Relaxed structures from a DFT study of interstitial Ta in La2O3 (Ia-3)

They can include metastable forms and reference structures, such as a clean host or a free molecule. Learned potentials proposed many of the starting structures, and made any amorphous part.

A periodic cell (La32O48Ta, charge +3, atomic moments summing to 1.4 μB), relaxed in r2SCAN with forces of up to 0.11 eV/Å left:
81
Lattice="0 0 -11.3787 0 11.3787 0 11.3787 0 0" pbc="T T T"
La 0.056 5.662 -11.354
La 5.696 11.364 -11.368
O 7.212 4.251 -10.312
O 4.116 1.483 -10.237
O 1.606 7.153 -10.172
O 10.174 1.603 -9.915
O 1.184 4.09 -9.893
O 7.123 7.605 -9.852
O 4.444 9.784 -9.95
O 9.46 9.85 -9.946
O 1.434 10.311 -9.851
O 7.115 1.241 -9.786
O 4.231 4.582 -9.833
O 9.85 7.122 -9.455
La 5.633 2.88 -8.879
La 0.25 8.578 -8.785
La 3.155 0.048 -8.568
La 8.28 5.436 -8.581
La 8.787 0.251 -8.486
La 2.532 5.639 -8.499
Ta 8.534 8.533 -8.533
La 5.439 8.488 -8.281
La 0.056 2.808 -8.186
O 7.218 9.945 -7.611
O 9.952 4.446 -7.28
O 1.455 1.103 -7.235
O 4.503 1.597 -7.172
O 4.253 6.755 -7.216
O 9.945 9.462 -7.214
O 6.895 4.083 -7.15
O 7.608 7.216 -7.12
O 1.245 7.283 -7.115
O 4.082 9.914 -6.894
O 9.855 1.434 -6.755
O 1.573 4.204 -6.83
La 5.632 0.024 -5.712
La 2.833 2.502 -5.685
La 5.706 5.634 -5.663
La 11.373 5.699 -5.7
La 8.571 3.151 -5.64
La 2.884 8.183 -5.631
La 0.026 11.356 -5.63
La 8.486 8.784 -5.436
O 7.234 1.457 -4.586
O 4.15 4.223 -4.562
O 1.599 9.892 -4.508
O 9.782 7.113 -4.445
O 6.756 9.853 -4.252
O 4.231 1.127 -4.15
O 1.127 1.538 -4.227
O 10.239 4.118 -4.207
O 4.586 7.235 -4.229
O 7.171 4.506 -4.094
O 1.481 6.83 -4.115
O 9.912 10.172 -4.084
La 5.688 2.835 -3.182
La 0.047 8.501 -3.156
La 8.188 0.059 -2.882
La 3.184 5.683 -2.859
La 2.503 0.003 -2.838
La 8.879 5.628 -2.806
La 0.002 2.853 -2.505
La 5.64 8.567 -2.531
O 9.896 1.181 -1.595
O 7.155 6.895 -1.605
O 4.205 10.237 -1.573
O 6.829 1.57 -1.48
O 4.558 4.149 -1.461
O 1.458 4.562 -1.539
O 1.104 9.831 -1.458
O 10.312 7.212 -1.435
O 4.087 7.171 -1.183
O 7.287 9.952 -1.244
O 1.539 1.461 -1.129
O 9.833 4.23 -1.102
La 8.581 8.282 -0.252
La 5.664 5.71 -0.058
La 2.807 8.882 -0.055
La 11.36 0.054 -0.026
La 8.499 2.535 -0.047
La 2.85 3.183 -0.003

A periodic cell (La32O48Ta, charge +1, atomic moments summing to 1.4 μB), relaxed in r2SCAN with forces of up to 0.13 eV/Å left:
81
Lattice="0 0 -11.3787 0 11.3787 0 11.3787 0 0" pbc="T T T"
La 2.842 3.181 -11.377
La 5.678 11.363 -11.375
La 11.341 11.377 -11.364
La 0.003 5.693 -11.336
O 7.227 4.216 -10.276
O 4.099 1.478 -10.223
O 1.603 7.142 -10.189
O 4.468 9.776 -9.953
O 9.707 9.862 -9.991
O 10.188 1.61 -9.922
O 1.162 4.09 -9.895
O 7.107 1.206 -9.801
O 4.22 4.561 -9.808
O 7.035 7.357 -9.837
O 1.475 10.276 -9.841
O 9.85 7.06 -9.645
La 5.645 2.858 -8.874
La 0.173 8.57 -8.801
La 3.164 0.023 -8.558
La 8.813 0.161 -8.51
La 8.24 5.506 -8.547
La 2.51 5.645 -8.5
Ta 8.528 8.523 -8.528
La 5.503 8.476 -8.258
La 0.03 2.81 -8.182
O 7.205 9.986 -7.409
O 9.947 4.461 -7.256
O 1.453 1.104 -7.25
O 4.512 1.576 -7.163
O 4.2 6.771 -7.217
O 10.02 9.687 -7.219
O 6.866 4.057 -7.133
O 7.347 7.184 -7.065
O 1.207 7.271 -7.104
O 4.072 9.906 -6.869
O 9.827 1.452 -6.78
O 1.577 4.19 -6.834
La 2.831 2.484 -5.681
La 5.71 5.67 -5.694
La 11.374 5.683 -5.682
La 11.353 11.328 -5.67
La 5.675 11.355 -5.719
La 8.558 3.148 -5.645
La 2.863 8.175 -5.634
La 8.507 8.788 -5.552
O 7.244 1.447 -4.572
O 4.129 4.213 -4.548
O 9.794 7.093 -4.471
O 1.578 9.892 -4.519
O 1.122 1.54 -4.227
O 10.224 4.097 -4.196
O 4.564 7.237 -4.217
O 6.764 9.828 -4.227
O 4.225 1.119 -4.142
O 7.158 4.51 -4.099
O 1.478 6.826 -4.091
O 9.92 10.194 -4.066
La 5.68 2.83 -3.185
La 0.015 8.498 -3.159
La 8.18 0.019 -2.874
La 8.87 5.647 -2.803
La 3.184 5.67 -2.838
La 2.486 11.376 -2.841
La 11.371 2.836 -2.495
La 5.657 8.55 -2.518
O 9.892 1.157 -1.578
O 7.13 6.854 -1.612
O 4.193 10.222 -1.588
O 6.827 1.571 -1.482
O 4.548 4.126 -1.454
O 1.446 4.547 -1.537
O 10.287 7.218 -1.451
O 1.107 9.81 -1.46
O 4.095 7.154 -1.16
O 7.259 9.953 -1.205
O 1.543 1.454 -1.131
O 9.81 4.221 -1.105
La 8.545 8.256 -0.125
La 8.495 2.519 -0.032
La 5.698 5.715 -0.008
La 2.812 8.873 -0.045

A periodic cell (La32O48Ta, charge -1), relaxed in r2SCAN with forces of up to 0.18 eV/Å left:
81
Lattice="0 0 -11.3787 0 11.3787 0 11.3787 0 0" pbc="T T T"
La 5.721 5.734 -11.359
La 5.703 11.359 -11.364
La 11.362 5.715 -11.335
La 11.334 11.36 -11.349
O 7.232 4.205 -10.299
O 4.099 1.489 -10.224
O 1.617 7.127 -10.218
O 4.46 9.814 -9.961
O 9.782 9.863 -10.048
O 10.221 1.617 -9.94
O 1.166 4.095 -9.902
O 7.021 7.287 -9.863
O 7.101 1.226 -9.816
O 4.229 4.557 -9.81
O 9.865 7.017 -9.783
O 1.48 10.298 -9.835
La 5.67 2.873 -8.875
La 0.097 8.541 -8.799
La 3.164 0.022 -8.553
La 8.799 0.099 -8.525
La 8.266 5.592 -8.544
La 2.524 5.663 -8.515
Ta 8.538 8.53 -8.529
La 5.59 8.524 -8.267
La 0.019 2.817 -8.189
O 1.46 1.13 -7.26
O 9.963 4.462 -7.252
O 7.204 10.048 -7.288
O 4.522 1.591 -7.163
O 4.206 6.766 -7.232
O 10.049 9.785 -7.203
O 6.849 4.071 -7.124
O 1.228 7.25 -7.104
O 7.282 7.201 -7.015
O 9.837 1.482 -6.767
O 1.591 4.199 -6.843
O 4.07 9.939 -6.848
La 2.841 2.494 -5.683
La 8.554 3.163 -5.665
La 5.728 5.705 -5.718
La 11.364 5.702 -5.703
La 2.873 8.189 -5.67
La 5.707 11.348 -5.734
La 11.351 11.336 -5.706
La 8.524 8.799 -5.593
O 7.26 1.462 -4.558
O 4.123 4.223 -4.548
O 9.812 7.102 -4.463
O 1.593 9.902 -4.524
O 1.139 1.56 -4.226
O 10.225 4.097 -4.199
O 4.559 7.259 -4.224
O 6.768 9.837 -4.207
O 4.228 1.138 -4.128
O 7.161 4.524 -4.098
O 1.488 6.844 -4.098
O 9.941 10.219 -4.073
La 5.682 2.843 -3.192
La 0.02 8.515 -3.165
La 8.19 0.018 -2.872
La 2.492 0.007 -2.845
La 3.191 5.679 -2.846
La 8.877 5.669 -2.816
La 0.006 2.842 -2.494
La 5.668 8.556 -2.521
O 9.905 1.163 -1.591
O 1.461 4.547 -1.562
O 7.126 6.848 -1.62
O 4.197 10.223 -1.591
O 6.843 1.59 -1.487
O 4.55 4.13 -1.462
O 10.301 7.228 -1.482
O 1.131 9.805 -1.46
O 4.095 7.162 -1.166
O 7.256 9.965 -1.227
O 1.565 1.462 -1.138
O 9.808 4.225 -1.129
La 8.543 8.268 -0.099
La 8.516 2.522 -0.021
La 2.845 3.194 -0.005
La 2.818 8.875 -0.016

A periodic cell (La32O48Ta, charge +5), relaxed in r2SCAN with forces of up to 0.13 eV/Å left:
81
Lattice="0 0 -11.3787 0 11.3787 0 11.3787 0 0" pbc="T T T"
O 7.238 4.27 -10.322
O 4.123 1.484 -10.244
O 1.598 7.157 -10.154
O 4.42 9.785 -9.978
O 10.156 1.584 -9.915
O 1.196 4.074 -9.905
O 9.315 9.803 -9.881
O 7.106 1.275 -9.793
O 4.239 4.589 -9.85
O 7.201 7.764 -9.814
O 1.424 10.312 -9.847
O 9.819 7.187 -9.309
La 5.615 2.89 -8.89
La 0.366 8.564 -8.743
La 3.159 0.067 -8.582
La 8.338 5.331 -8.577
La 8.746 0.35 -8.506
La 2.547 5.615 -8.502
Ta 8.544 8.528 -8.54
La 5.341 8.496 -8.34
La 0.087 2.791 -8.191
O 7.27 9.87 -7.773
O 9.977 4.407 -7.29
O 9.886 9.296 -7.265
O 1.467 1.093 -7.231
O 4.508 1.608 -7.176
O 6.929 4.095 -7.166
O 4.283 6.749 -7.236
O 7.779 7.255 -7.198
O 1.288 7.276 -7.103
O 4.109 9.905 -6.928
O 9.847 1.409 -6.76
O 1.581 4.198 -6.839
La 5.613 0.044 -5.692
La 2.835 2.512 -5.683
La 5.69 5.6 -5.651
La 0.006 5.683 -5.696
La 0.057 0.005 -5.609
La 8.59 3.148 -5.624
La 2.907 8.182 -5.614
La 8.508 8.734 -5.339
O 7.233 1.457 -4.606
O 4.16 4.222 -4.571
O 1.62 9.896 -4.509
O 9.795 7.095 -4.414
O 6.761 9.837 -4.282
O 4.236 1.12 -4.16
O 1.136 1.533 -4.231
O 10.247 4.113 -4.207
O 4.606 7.219 -4.237
O 7.176 4.5 -4.089
O 1.495 6.828 -4.125
O 9.919 10.143 -4.108
La 5.687 2.822 -3.182
La 0.082 8.491 -3.154
La 8.196 0.08 -2.905
La 3.183 5.676 -2.867
La 2.527 0.008 -2.836
La 8.891 5.602 -2.8
La 0.021 2.856 -2.523
La 5.629 8.571 -2.545
O 9.909 1.182 -1.617
O 7.169 6.916 -1.593
O 4.213 10.234 -1.578
O 6.842 1.57 -1.495
O 4.576 4.151 -1.472
O 1.473 4.559 -1.548
O 1.106 9.843 -1.465
O 10.325 7.225 -1.419
O 7.294 9.969 -1.287
O 4.089 7.166 -1.193
O 1.55 1.461 -1.132
O 9.855 4.227 -1.1
La 8.579 8.329 -0.36
La 0.017 0.084 -0.056
La 8.504 2.535 -0.078
La 5.649 5.681 -0.087
La 2.804 8.878 -0.089
La 2.872 3.174 -0.02
La 0.1 5.638 -0.015
La 5.699 11.376 -0.006

A periodic cell (La32O48Ta, atomic moments summing to 0.6 μB), relaxed in r2SCAN with forces of up to 0.11 eV/Å left:
81
Lattice="0 0 -11.3787 0 11.3787 0 11.3787 0 0" pbc="T T T"
La 2.835 3.189 -11.372
La 5.702 5.724 -11.367
La 5.686 11.361 -11.368
La 11.326 11.364 -11.354
La 11.365 5.697 -11.329
O 7.216 4.206 -10.288
O 4.094 1.477 -10.23
O 1.617 7.124 -10.206
O 4.466 9.796 -9.954
O 9.699 9.854 -10.016
O 10.204 1.613 -9.927
O 1.16 4.094 -9.89
O 7.039 7.351 -9.86
O 7.1 1.202 -9.803
O 4.222 4.556 -9.803
O 1.465 10.281 -9.838
O 9.857 7.035 -9.7
La 5.65 2.858 -8.876
La 0.129 8.547 -8.803
La 3.157 0.018 -8.556
La 8.25 5.543 -8.555
La 8.802 0.125 -8.502
La 2.517 5.649 -8.502
Ta 8.527 8.523 -8.528
La 5.546 8.498 -8.253
La 0.025 2.808 -8.18
O 7.196 10.011 -7.357
O 1.453 1.11 -7.252
O 9.953 4.465 -7.254
O 4.513 1.574 -7.166
O 4.21 6.764 -7.219
O 10.015 9.696 -7.197
O 6.849 4.054 -7.13
O 1.209 7.248 -7.103
O 7.354 7.192 -7.04
O 4.057 9.92 -6.853
O 9.835 1.462 -6.77
O 1.582 4.189 -6.828
La 2.838 2.478 -5.682
La 8.553 3.154 -5.657
La 5.727 5.683 -5.705
La 11.366 5.684 -5.689
La 2.862 8.177 -5.65
La 5.686 11.347 -5.729
La 11.349 11.323 -5.689
La 8.501 8.798 -5.548
O 7.251 1.451 -4.563
O 4.125 4.216 -4.547
O 9.798 7.096 -4.468
O 1.577 9.886 -4.516
O 1.129 1.543 -4.221
O 10.227 4.09 -4.196
O 4.561 7.249 -4.222
O 6.767 9.834 -4.212
O 4.221 1.125 -4.129
O 7.16 4.511 -4.099
O 1.48 6.823 -4.095
O 9.924 10.201 -4.058
La 5.68 2.833 -3.194
La 0.018 8.497 -3.159
La 8.179 0.023 -2.865
La 8.872 5.644 -2.814
La 3.191 5.676 -2.839
La 2.482 11.369 -2.84
La 11.371 2.834 -2.485
La 5.654 8.55 -2.519
O 9.89 1.157 -1.578
O 7.128 6.847 -1.62
O 4.192 10.223 -1.582
O 6.824 1.577 -1.482
O 4.543 4.124 -1.457
O 1.453 4.541 -1.55
O 10.284 7.211 -1.468
O 1.112 9.797 -1.456
O 4.096 7.16 -1.163
O 7.254 9.95 -1.211
O 1.549 1.453 -1.132
O 9.799 4.215 -1.115
La 8.553 8.25 -0.13
La 8.499 2.513 -0.02
La 2.812 8.869 -0.027

A periodic cell (La32O48Ta, charge +2, atomic moments summing to 2.1 μB), relaxed in r2SCAN with forces of up to 0.12 eV/Å left:
81
Lattice="0 0 -11.3787 0 11.3787 0 11.3787 0 0" pbc="T T T"
La 11.356 0.021 -11.376
La 0.018 5.688 -11.35
O 7.228 4.228 -10.284
O 4.108 1.486 -10.229
O 1.604 7.149 -10.188
O 4.47 9.791 -9.951
O 9.646 9.848 -9.984
O 10.187 1.602 -9.917
O 1.17 4.101 -9.902
O 7.111 1.215 -9.794
O 4.233 4.575 -9.822
O 7.082 7.422 -9.846
O 1.46 10.282 -9.835
O 9.848 7.084 -9.646
La 5.646 2.871 -8.875
La 0.195 8.563 -8.806
La 3.162 0.039 -8.562
La 8.262 5.494 -8.568
La 8.805 0.195 -8.501
La 2.526 5.649 -8.506
Ta 8.534 8.533 -8.534
La 5.493 8.502 -8.259
La 0.043 2.817 -8.191
O 7.22 9.983 -7.422
O 9.955 4.472 -7.274
O 1.456 1.111 -7.246
O 4.518 1.585 -7.165
O 4.228 6.783 -7.23
O 9.985 9.647 -7.222
O 6.882 4.085 -7.148
O 7.422 7.219 -7.083
O 1.218 7.275 -7.115
O 4.083 9.917 -6.879
O 9.84 1.457 -6.783
O 1.582 4.2 -6.838
La 2.84 2.498 -5.685
La 8.563 3.157 -5.654
La 0.003 5.691 -5.689
La 5.71 5.666 -5.69
La 5.668 11.377 -5.716
La 11.377 11.35 -5.663
La 2.869 8.186 -5.644
La 8.503 8.809 -5.495
O 7.247 1.459 -4.577
O 4.143 4.227 -4.559
O 9.787 7.11 -4.472
O 1.589 9.901 -4.52
O 1.127 1.543 -4.232
O 10.231 4.106 -4.205
O 4.576 7.248 -4.228
O 6.782 9.838 -4.228
O 4.234 1.128 -4.144
O 7.166 4.52 -4.107
O 1.485 6.835 -4.103
O 9.917 10.186 -4.083
La 5.687 2.842 -3.187
La 0.035 8.507 -3.166
La 8.191 0.046 -2.874
La 2.495 0.006 -2.841
La 8.877 5.642 -2.815
La 3.191 5.68 -2.847
La 0.002 2.843 -2.5
La 5.653 8.561 -2.522
O 9.902 1.165 -1.581
O 7.151 6.881 -1.605
O 4.201 10.231 -1.585
O 6.838 1.581 -1.483
O 4.56 4.143 -1.455
O 1.453 4.558 -1.544
O 10.286 7.228 -1.46
O 1.111 9.818 -1.458
O 4.099 7.164 -1.168
O 7.281 9.956 -1.217
O 1.545 1.458 -1.128
O 9.821 4.227 -1.112
La 8.566 8.259 -0.195
La 8.506 2.528 -0.034
La 2.848 3.188 -0.004
La 5.692 5.716 -0.024
La 2.819 8.879 -0.043
La 5.686 11.373 0

A periodic cell (La32O48Ta, charge +4, atomic moments summing to 0.7 μB), relaxed in r2SCAN with forces of up to 0.10 eV/Å left:
81
Lattice="0 0 -11.3787 0 11.3787 0 11.3787 0 0" pbc="T T T"
La 0.074 5.649 -11.376
La 5.699 11.365 -11.374
O 7.219 4.259 -10.317
O 4.118 1.48 -10.237
O 1.588 7.164 -10.161
O 4.421 9.773 -9.967
O 10.158 1.62 -9.919
O 1.186 4.084 -9.898
O 9.412 9.867 -9.881
O 1.443 10.325 -9.859
O 7.107 1.27 -9.798
O 4.224 4.586 -9.833
O 7.124 7.656 -9.801
O 9.82 7.177 -9.284
La 5.615 2.884 -8.885
La 0.339 8.605 -8.744
La 3.161 0.06 -8.572
La 8.294 5.351 -8.564
La 8.773 0.336 -8.503
La 2.527 5.627 -8.495
Ta 8.534 8.533 -8.534
La 5.351 8.46 -8.322
La 0.073 2.804 -8.182
O 7.248 9.889 -7.783
O 9.96 4.417 -7.269
O 9.944 9.41 -7.267
O 1.463 1.1 -7.235
O 4.502 1.602 -7.168
O 4.245 6.74 -7.208
O 7.657 7.199 -7.186
O 6.91 4.066 -7.146
O 1.268 7.293 -7.099
O 4.099 9.901 -6.907
O 1.571 4.205 -6.832
O 9.85 1.426 -6.749
La 5.613 0.037 -5.69
La 2.825 2.513 -5.679
La 5.705 5.622 -5.656
La 11.371 5.699 -5.693
La 8.581 3.146 -5.612
La 2.891 8.179 -5.6
La 0.037 11.363 -5.629
La 8.508 8.757 -5.438
O 7.229 1.449 -4.591
O 4.159 4.221 -4.567
O 1.604 9.898 -4.5
O 9.777 7.112 -4.436
O 6.765 9.831 -4.288
O 4.225 1.119 -4.156
O 1.121 1.534 -4.228
O 10.24 4.13 -4.197
O 4.598 7.222 -4.225
O 7.17 4.502 -4.077
O 1.475 6.834 -4.103
O 9.911 10.162 -4.11
La 5.68 2.824 -3.174
La 0.039 8.505 -3.149
La 8.191 0.05 -2.897
La 3.182 5.677 -2.863
La 2.505 0.01 -2.824
La 8.877 5.638 -2.792
La 0.008 2.863 -2.514
La 5.648 8.565 -2.538
O 9.898 1.185 -1.612
O 7.156 6.906 -1.581
O 4.211 10.235 -1.583
O 6.828 1.558 -1.491
O 4.566 4.154 -1.458
O 1.463 4.568 -1.532
O 1.091 9.844 -1.46
O 10.304 7.234 -1.401
O 7.292 9.954 -1.253
O 4.085 7.167 -1.187
O 1.528 1.464 -1.12
O 9.838 4.237 -1.099
La 8.561 8.308 -0.251
La 8.489 2.54 -0.075
La 5.654 5.703 -0.057
La 2.799 8.886 -0.086
La 11.358 0.064 -0.031
La 2.86 3.172 -0.009

A periodic cell (La64O96Ta, charge +3, atomic moments summing to 1.4 μB), relaxed in r2SCAN:
161
Lattice="-11.3787 -11.3787 0 -11.3787 0 -11.3787 0 -11.3787 -11.3787" pbc="T T T"
O -13.299 -12.919 -21.328
O -18.521 -18.183 -21.194
O -15.639 -15.152 -21.216
Ta -14.222 -14.224 -19.912
La -13.955 -11.127 -19.878
La -17.319 -14.258 -19.645
La -11.347 -8.518 -19.567
O -15.527 -12.808 -18.988
O -18.536 -15.979 -18.608
O -12.806 -13.295 -18.608
O -9.927 -10.262 -18.634
O -18.248 -21.155 -18.543
O -15.884 -18.664 -18.532
O -15.147 -15.528 -18.495
O -21.184 -18.551 -18.218
O -12.918 -9.91 -18.156
La -8.535 -8.873 -17.069
La -14.201 -19.62 -17.035
La -17.067 -17.112 -17.041
La -19.929 -14.568 -17.037
La -11.352 -11.38 -17.023
La -14.257 -13.953 -16.815
O -18.615 -18.511 -15.953
O -15.505 -9.927 -15.952
O -15.501 -21.284 -15.918
O -9.799 -12.848 -15.908
O -12.97 -15.626 -15.84
O -12.528 -18.65 -15.604
O -18.186 -15.501 -15.616
O -15.981 -12.918 -15.601
O -10.264 -9.832 -15.624
O -12.53 -7.262 -15.584
O -15.598 -18.226 -15.488
O -21.274 -15.917 -15.494
O -9.916 -15.918 -15.484
O -12.843 -12.562 -15.471
O -7.172 -10.201 -15.492
La -17.077 -19.918 -14.553
La -11.346 -14.245 -14.514
La -3.177 -11.35 -14.267
La -19.574 -17.066 -14.225
La -13.893 -17.091 -14.177
La -8.863 -11.368 -14.215
La -14.569 -11.346 -14.209
La -13.878 -5.721 -14.24
La -11.375 -19.9 -13.895
La -17.088 -14.212 -13.871
La -5.717 -14.198 -13.933
La -11.379 -8.531 -13.884
O -12.851 -21.593 -12.956
O -9.897 -18.24 -12.959
O -15.605 -15.892 -12.972
O -18.555 -12.528 -12.954
O -7.151 -12.524 -12.966
O -12.854 -10.197 -12.981
O -15.919 -9.802 -12.866
O -6.865 -7.265 -12.861
O -9.935 -6.803 -12.924
O -12.521 -15.493 -12.819
O -21.642 -12.942 -12.831
O -10.229 -12.944 -12.85
O -4.544 -9.791 -12.841
O -12.467 -4.149 -12.845
O -18.668 -15.594 -12.559
O -15.484 -12.828 -12.551
O -4.096 -12.817 -12.605
O -9.801 -9.895 -12.554
O -12.949 -18.536 -12.526
O -7.267 -15.595 -12.543
O -12.945 -7.141 -12.496
La -14.19 -3.113 -11.629
La -11.38 -22.709 -11.406
La -8.534 -19.569 -11.381
La -17.067 -17.051 -11.382
La -11.374 -17.068 -11.364
La -14.215 -14.541 -11.373
La -19.9 -13.881 -11.413
La -8.579 -13.89 -11.407
La -17.064 -11.383 -11.374
La -11.398 -11.372 -11.38
La -5.691 -11.377 -11.379
La -14.234 -8.886 -11.399
La -2.869 -8.824 -11.407
La -8.528 -8.203 -11.388
La -11.334 -5.717 -11.378
O -15.53 -7.157 -10.291
O -9.785 -15.605 -10.207
O -12.968 -12.831 -10.216
O -18.644 -9.892 -10.23
O -7.277 -9.915 -10.233
O -4.119 -7.131 -10.234
O -9.784 -4.226 -10.193
O -10.2 -18.67 -9.905
O -15.906 -15.479 -9.924
O -18.242 -12.963 -9.929
O -6.917 -12.972 -9.94
O -12.555 -9.783 -9.916
O -1.185 -9.782 -9.913
O -10.22 -7.269 -9.908
O -12.834 -15.908 -9.791
O -9.939 -12.522 -9.808
O -15.618 -10.207 -9.795
O -4.251 -10.152 -9.785
O -7.161 -6.838 -9.81
O -9.911 -1.089 -9.84
O -12.918 -4.262 -9.458
La -11.385 -14.217 -8.856
La -17.102 -8.548 -8.88
La -5.717 -8.49 -8.865
La -11.126 -2.81 -8.802
La -8.244 -11.35 -8.56
La -14.493 -5.942 -8.567
La -8.887 -17.087 -8.527
La -19.56 -11.358 -8.545
La -13.904 -11.383 -8.525
La -8.825 -5.721 -8.511
La -3.167 -5.684 -8.54
La -11.354 -8.58 -8.202
La -5.684 -2.852 -8.215
O -15.613 -12.54 -7.277
O -9.909 -10.231 -7.26
O -12.818 -6.917 -7.282
O -1.454 -6.861 -7.273
O -7.13 -4.546 -7.263
O -6.853 -9.8 -7.161
O -4.518 -7.283 -7.151
O -10.206 -15.484 -7.143
O -12.539 -12.966 -7.143
O -10.15 -4.097 -7.13
O -7.286 -12.844 -6.875
O -7.282 -1.461 -6.865
O -12.952 -9.936 -6.83
O -9.795 -7.152 -6.837
O -4.1 -4.235 -6.85
La -11.388 -17.059 -5.697
La -14.23 -13.9 -5.694
La -17.072 -11.376 -5.708
La -11.379 -11.393 -5.685
La -5.738 -11.35 -5.691
La -8.546 -8.863 -5.683
La -2.838 -8.182 -5.669
La -11.379 -5.688 -5.689
La -5.675 -5.693 -5.689
La -8.488 -3.174 -5.666
O -9.778 -12.852 -4.51
O -7.27 -7.17 -4.517
O -1.585 -4.234 -4.516
O -10.207 -9.799 -4.207
O -6.838 -4.118 -4.221
O -4.546 -1.569 -4.248
O -12.841 -12.549 -4.095
O -7.139 -10.263 -4.146
O -4.217 -6.868 -4.087
La -11.36 -14.23 -3.196
La -5.692 -8.534 -3.189
La -8.206 -5.694 -2.857
La -8.878 -11.377 -2.844
O -4.224 -4.505 -1.597
O -6.805 -7.232 -1.449
O -9.835 -9.93 -1.116
La -5.718 -5.687 -0.048

A periodic cell (La64O96Ta, charge +1, atomic moments summing to 1.4 μB), relaxed in r2SCAN:
161
Lattice="-11.3787 -11.3787 0 -11.3787 0 -11.3787 0 -11.3787 -11.3787" pbc="T T T"
O -13.038 -12.892 -21.381
O -18.521 -18.2 -21.175
O -15.716 -15.397 -21.217
La -14.517 -17.244 -19.915
Ta -14.223 -14.226 -19.91
La -13.93 -11.205 -19.903
La -17.248 -14.267 -19.64
La -11.359 -8.518 -19.575
O -15.528 -12.77 -18.807
O -9.926 -10.247 -18.652
O -18.573 -15.96 -18.612
O -12.73 -13.053 -18.603
O -18.243 -21.165 -18.537
O -15.895 -18.685 -18.517
O -15.409 -15.559 -18.438
O -21.188 -18.54 -18.221
O -12.933 -9.885 -18.184
La -17.052 -17.071 -17.076
La -11.394 -11.4 -17.066
La -8.548 -8.87 -17.073
La -14.202 -19.613 -17.037
La -19.925 -14.563 -17.048
La -14.225 -13.966 -16.927
O -15.502 -21.289 -15.913
O -18.633 -18.513 -15.946
O -12.935 -15.649 -15.862
O -9.8 -12.849 -15.925
O -15.486 -9.931 -15.946
O -12.523 -18.67 -15.589
O -18.203 -15.492 -15.617
O -15.961 -12.931 -15.597
O -10.262 -9.814 -15.625
O -12.537 -7.255 -15.591
O -15.597 -18.219 -15.49
O -21.288 -15.909 -15.491
O -9.894 -15.922 -15.469
O -12.824 -12.547 -15.458
O -7.173 -10.203 -15.494
La -17.082 -19.902 -14.564
La -11.352 -14.24 -14.534
La -19.58 -17.063 -14.234
La -13.883 -17.087 -14.199
La -14.557 -11.37 -14.225
La -8.879 -11.366 -14.236
La -3.183 -11.357 -14.246
La -13.89 -5.698 -14.22
La -11.365 -19.925 -13.876
La -17.074 -14.219 -13.89
La -5.709 -14.205 -13.916
La -11.385 -8.518 -13.888
O -12.85 -21.607 -12.951
O -9.893 -18.243 -12.953
O -15.599 -15.904 -12.972
O -18.538 -12.537 -12.955
O -7.167 -12.525 -12.979
O -12.849 -10.198 -12.976
O -10.231 -12.944 -12.852
O -15.91 -9.81 -12.858
O -4.544 -9.778 -12.852
O -6.87 -7.265 -12.859
O -9.94 -6.801 -12.93
O -12.519 -15.492 -12.826
O -21.621 -12.958 -12.828
O -12.484 -4.136 -12.848
O -18.658 -15.599 -12.559
O -4.126 -12.8 -12.584
O -9.805 -9.894 -12.555
O -12.946 -18.536 -12.529
O -7.263 -15.597 -12.525
O -15.477 -12.842 -12.547
O -12.961 -7.137 -12.503
La -14.221 -3.106 -11.516
La -8.521 -19.578 -11.376
La -17.07 -17.053 -11.391
La -11.37 -17.07 -11.368
La -5.671 -17.046 -11.378
La -14.215 -14.552 -11.38
La -19.897 -13.887 -11.398
La -8.565 -13.888 -11.405
La -17.057 -11.389 -11.377
La -11.396 -11.37 -11.386
La -5.697 -11.373 -11.381
La -0.019 -11.381 -11.366
La -14.228 -8.881 -11.392
La -2.865 -8.835 -11.402
La -8.549 -8.191 -11.387
La -11.381 -5.675 -11.354
O -15.511 -7.181 -10.259
O -9.79 -15.602 -10.215
O -12.969 -12.837 -10.22
O -18.637 -9.906 -10.224
O -7.291 -9.904 -10.228
O -4.118 -7.131 -10.237
O -9.78 -4.228 -10.202
O -6.909 -12.962 -9.952
O -10.202 -18.662 -9.912
O -15.908 -15.48 -9.924
O -18.22 -12.967 -9.92
O -12.546 -9.792 -9.914
O -1.172 -9.766 -9.925
O -10.233 -7.264 -9.904
O -12.837 -15.91 -9.794
O -9.937 -12.522 -9.81
O -15.608 -10.223 -9.793
O -4.256 -10.157 -9.807
O -7.161 -6.837 -9.813
O -9.874 -1.114 -9.833
O -12.918 -4.303 -9.638
La -11.381 -14.217 -8.865
La -17.088 -8.547 -8.872
La -5.711 -8.504 -8.871
La -11.199 -2.806 -8.804
La -8.229 -11.363 -8.554
La -8.883 -17.081 -8.53
La -19.564 -11.367 -8.54
La -13.896 -11.383 -8.526
La -8.839 -5.712 -8.518
La -3.173 -5.686 -8.542
La -11.36 -8.566 -8.198
La -5.682 -2.852 -8.206
O -15.609 -12.537 -7.273
O -9.908 -10.236 -7.26
O -12.81 -6.914 -7.256
O -1.461 -6.845 -7.273
O -7.13 -4.546 -7.266
O -6.837 -9.809 -7.166
O -4.526 -7.276 -7.156
O -10.222 -15.479 -7.149
O -12.536 -12.969 -7.145
O -10.156 -4.113 -7.116
O -7.288 -12.843 -6.868
O -7.274 -1.467 -6.858
O -12.954 -9.938 -6.83
O -9.774 -7.17 -6.843
O -4.095 -4.232 -6.848
La -11.39 -17.053 -5.694
La -14.228 -13.893 -5.688
La -17.076 -11.376 -5.701
La -11.377 -11.393 -5.68
La -5.687 -11.396 -5.716
La -8.52 -8.883 -5.682
La -2.842 -8.184 -5.677
La -11.363 -5.702 -5.684
La -5.676 -5.695 -5.687
La -8.499 -3.181 -5.669
O -9.788 -12.849 -4.511
O -7.263 -7.175 -4.517
O -1.59 -4.225 -4.519
O -10.2 -9.804 -4.208
O -6.833 -4.122 -4.218
O -4.545 -1.574 -4.241
O -12.845 -12.54 -4.097
O -7.128 -10.269 -4.14
O -4.22 -6.865 -4.095
La -11.372 -14.224 -3.178
La -5.682 -8.548 -3.185
La -8.868 -11.385 -2.835
La -8.184 -5.702 -2.834
O -4.242 -4.521 -1.608
O -6.804 -7.253 -1.444
O -9.816 -9.937 -1.119
